{"formula": "Ba1 Pt10 Sr1", "sg": "P6/mmm, hexagonal", "case": "(0001) plane strained biaxially by +1%", "xc": "PBEsol", "density of states within about 0.4 eV of the Fermi level [states/eV per atom]": 0.767}
{"formula": "Ge1 S1 Se1", "case": "two-dimensional crystal, in the unit cell of PtSSe", "xc": "HSE03", "calculated smallest direct gap [eV]": 1.283}
{"formula": "Fe1 H1 Se2", "sg": "Pnnm, orthorhombic", "case": "(001) plane strained biaxially by +2.4%", "xc": "PBEsol", "density of states within about 0.2 eV of the Fermi level [states/eV per atom]": 0.530, "spin polarisation near the Fermi level [%]": -7.92, "largest spin moment on one atom [μB]": 0.791, "energy relative to the unstrained cell [meV/atom]": 9.786, "mean in-plane stress, positive in tension [GPa]": 4.460}
{"formula": "PbSi3C2Ge2", "sg": "P3m1", "case": "at 4 GPa", "xc": "PBE", "lattice constant a [Å]": 3.168, "lattice constant c [Å]": 14.66, "density [g/cm³]": 6.002, "mean distance to the nearest neighbour [Å]": 2.177, "mean distance from the Pb site to its 4 nearest neighbours [Å]": 3.130}
{"formula": "Nb1 O4 Ti1", "sg": "P-4m2, tetragonal", "case": "under 6 GPa", "xc": "PBEsol", "density of states within about 0.2 eV of the Fermi level [states/eV per atom]": 0.706, "spin polarisation near the Fermi level [%]": 83.46, "largest spin moment on one atom [μB]": 0.346}
{"formula": "Ni3 Pt1 Si1 Sn1", "sg": "P3m1, trigonal", "xc": "PBEsol", "density [g/cm³]": 10.70, "mean distance to the nearest neighbour [Å]": 2.418, "lattice constant a [Å]": 4.086, "lattice constant c [Å]": 11.12, "mean distance from the Sn site to its first shell of neighbours [Å]": 2.621}
{"formula": "Hf1 O8 Sn1 Ti2", "sg": "P2, monoclinic", "xc": "r2SCAN", "mean electron mass [electron masses]": 1.36}
{"formula": "LaNi2As2", "sg": "P4/nmm", "xc": "r2SCAN", "density of states within about 0.2 eV of the Fermi level [states/eV per atom]": 0.422}
{"formula": "Al1 In1 N2", "sg": "R3m, rhombohedral", "case": "ε_[0001] = -0.8%, uniaxial", "xc": "PBE", "mean transverse strain [%]": 0.186}
{"formula": "Pb2Zn2TeSe3", "sg": "Fmm2", "xc": "PBE", "remark": "doubtful", "mean electronic relative permittivity": 9.500, "long-wavelength refractive index (mean over directions)": 3.082}
{"formula": "Te2 W1", "case": "two-dimensional crystal, +0.8% in-plane uniaxial strain perpendicular to the shortest lattice vector", "xc": "r2SCAN", "electron affinity [eV]": 3.5}
{"formula": "CsPbCl2Br perovskite", "sg": "P4/mmm, tetragonal", "case": "ε_[100] = -3%, uniaxial", "xc": "PBE", "volume [Å³ per atom]": 39}
{"formula": "Cd2 Li1 Pt1", "sg": "Fm-3m, cubic", "xc": "optB86b-vdW", "remark": "without LO-TO splitting", "top optical phonon [cm⁻¹]": 309}
{"formula": "21R-SiC", "measured": "SiC (β, cubic, F-43m): formation enthalpy = -65.3 kJ/mol (298 K)", "xc": "PET-OMAD-S (machine-learned potential)", "energy of formation [eV per atom]": -0.3}
{"formula": "Ca2 Mo1 O6 Zn1", "sg": "I4/m, tetragonal", "xc": "PBEsol", "energy of formation [eV per atom]": -2.4}
{"formula": "D03 Fe3Si", "measured": "formation enthalpy = -93.8 kJ/mol (298 K)", "xc": "LDA", "remark": "doubtful: it includes the strain energy of another functional's geometry", "energy of formation [eV per atom]": -0.3}
{"formula": "Ni3N", "sg": "P6322", "case": "+2% biaxial strain in the (0001) plane", "xc": "PBE", "strain normal to the (0001) plane [%]": -2.212}
{"formula": "CoPt3GeSi3", "sg": "Pm", "xc": "LDA", "volume [Å³ per atom]": 14}
{"formula": "Cu2InGaO4", "sg": "Imm2", "xc": "SevenNet-0 (machine-learned potential)", "energy of formation [eV per atom]": -1.2}
{"formula": "Al1 Nb1 O4", "sg": "P21/c, monoclinic", "case": "under 9 GPa", "xc": "PBEsol", "hole mass (harmonic mean over directions) [m_e]": 1.615}
{"formula": "rock-salt GeSe", "sg": "Fm-3m, cubic", "measured": "GeSe (Pnma): volume = 22.91 Å³/atom (diffraction)", "xc": "CHGNet 0.3.0 (machine-learned potential)", "volume [Å³ per atom]": 23}
{"formula": "Al2 In1 N8 Sc4 Y1", "sg": "Cm, monoclinic", "xc": "PET-MAD-S 1.6 (machine-learned potential)", "energy of formation [eV per atom]": -1.5}
{"formula": "Si1 Sn1", "sg": "P-6m2, hexagonal", "xc": "LDA", "bulk modulus [GPa]": 64}
{"formula": "Hg1 Mn5 Se2 Te4", "sg": "P3m1, trigonal", "xc": "PET-OMat-S (machine-learned potential)", "shear modulus (Hill average) [GPa]": 10.55, "Young's modulus (Hill average) [GPa]": 28.77, "elastic constant C11 [GPa]": 48.85, "elastic constant C12 [GPa]": 28.62, "elastic constant C13 [GPa]": 26.64, "elastic constant C33 [GPa]": 53.11}
{"formula": "H6 Mg1 Zr1", "sg": "R-3m, rhombohedral", "xc": "WC", "remark": "doubtful: the k-mesh, or the interpolation on it, may be too coarse", "density of states within about 0.2 eV of the Fermi level [states/eV per atom]": 0.040}
{"formula": "Ga2 In2 S1 Se3", "sg": "P3m1, trigonal", "xc": "HSE06@PBE", "calculated band gap [eV]": 1.3}
{"formula": "Co1 Ni6 Pt1", "sg": "P4/mmm, tetragonal", "xc": "r2SCAN", "net moment [μB per atom]": 0.8}
{"formula": "Nb4 O5 S5", "sg": "P-1, triclinic", "xc": "r2SCAN", "remark": "doubtful", "density of states within about 0.4 eV of the Fermi level [states/eV per atom]": 0.221}
{"formula": "Mg2 Nb1", "sg": "Fddd, orthorhombic", "xc": "PET-OMat-S (machine-learned potential)", "remark": "without LO-TO splitting", "top optical phonon [cm⁻¹]": 291}
{"formula": "F7 La1 Mn1", "sg": "P21, monoclinic", "xc": "PBE+U", "largest spin moment on one atom [μB]": 2.950}
{"formula": "Cs2LiInCl6", "sg": "P4/mmm", "xc": "PBEsol", "bulk modulus [GPa]": 21}
{"formula": "Ge2 Si1", "sg": "I-4m2, tetragonal", "case": "(001) plane strained biaxially by -1%", "xc": "HSE06@PBE", "calculated smallest direct gap [eV]": 1.116}